When LiBaB$_9$O$_{15}$ in R$\bar{3}$c, rhombohedral (on the r2SCAN structure) is calculated with CAM-B3LYP, the theoretical bandgap energy is 10.45 eV. We ran rev-vdW-DF2 on rocksalt rubidium fluoride and found that its unit cell dimension a is 5.646 Å. In the lab, it shows a = 5.651 Å (rock-salt). When triclinic ruthenium tetraphosphide is calculated with HSE06+D3, the formation energy per atom is -0.68 eV/atom. When Ce$_7$Ni$_3$ in P6$_3$mc, hexagonal is calculated with BLYP, the net spin moment is 0.43 μ_B/atom. We ran PBE0 on sodium trititanate (Na$_2$Ti$_3$O$_7$) in P2$_1$/m, monoclinic and found that its theoretical bandgap energy is 5.65 eV. In the lab, it shows an optical gap of 3.7 eV (pristine, undoped, UV-vis diffuse reflectance). We ran revPBE+D3 on orthorhombic BaBr2 in Pnma and found that its volume per atom is 33.8 Å3/atom. In experiments on BaBr2 (Pnma), the volume is 33.90 Å³/atom (diffraction). When spinel CuRh$_2$S$_4$ is calculated with OFR2, the volume per atom is 16.6 Å3/atom. In the lab, it shows a volume of 16.76 Å³/atom (diffraction). We ran GGA-PBE on cubic uranium dioxide and found that its formation energy per atom is -3.26 eV/atom. Experimentally, UO2 (Fm-3m) has a formation enthalpy of -259 kcal/mol (298 K). When molybdenum oxydichloride (MoOCl$_2$) in C2/m, monoclinic is calculated with revPBE (remark: it relaxed far from the starting structure), the unit cell dimension a is 17.734 Å, the unit cell dimension b is 3.796 Å, the unit cell dimension c is 6.628 Å and the lattice parameter β is 106.89 °. When it is measured, a = 12.721, b = 3.755, c = 6.524 Å (monoclinic NbOCl2-type layered, on the paper's own axes). When titanium trisulfide (TiS$_3$) in P2$_1$/m, monoclinic is calculated with PET-MAD, harmonic, on a structure that the potential relaxed and DFT didn't (remark: without LO-TO splitting), the highest phonon wavenumber at q = 0 (without LO–TO splitting) is 578 cm-1. In the lab, it shows a highest zone-centre phonon of 556 cm⁻¹ (monoclinic, 300 K, Raman spectroscopy). We ran HSEsol on half-Heusler ZrCoSb in F-43m and found that its shear modulus (isotropic average) is 95.3 GPa, its isotropic modulus of elasticity E is 239 GPa, its isotropic transverse contraction ratio is 0.256, its elastic tensor component C$_{11}$ is 326 GPa, its elastic tensor component C$_{12}$ is 81.9 GPa and its elastic tensor component C$_{13}$ is 81.9 GPa. In experiments on it, the Young's modulus is 207 GPa (half-Heusler, polycrystal, spark plasma sintered, PEM). When chalcocyanite (copper sulfate) is calculated with HSEsol, the m$_{spin}$(Cu) is 0.79 μB. Experiment gives it an ordered moment of 0.83 μB (for Cu, 4.2 K).